With rev-vdW-DF2, we obtain for Li2EuGeS4 (I-42m) a computed energy gap of 0.0 eV. In the lab, it shows a band gap of 2.54 eV.

Calculations on Cs2HgSe2 (Pbam, orthorhombic) (on the r2SCAN+rVV10 structure) with LAK yield a computed energy gap of 2.4 eV. In the lab, it shows an optical gap of 3.0 eV (at an unstated temperature, by diffuse reflectance, on a powder).

Calculations on α-SnSe (Pnma, orthorhombic) with r2SCANh yield a computed energy gap of 1.4 eV. In experiments on it, the band gap is 0.83 eV (orthorhombic Pnma layered, 295 K, near-infrared absorption spectroscopy).

Calculations on antifluorite K2S (on the r2SCAN+rVV10 structure) with an optimally tuned hybrid yield a computed energy gap of 4.9 eV.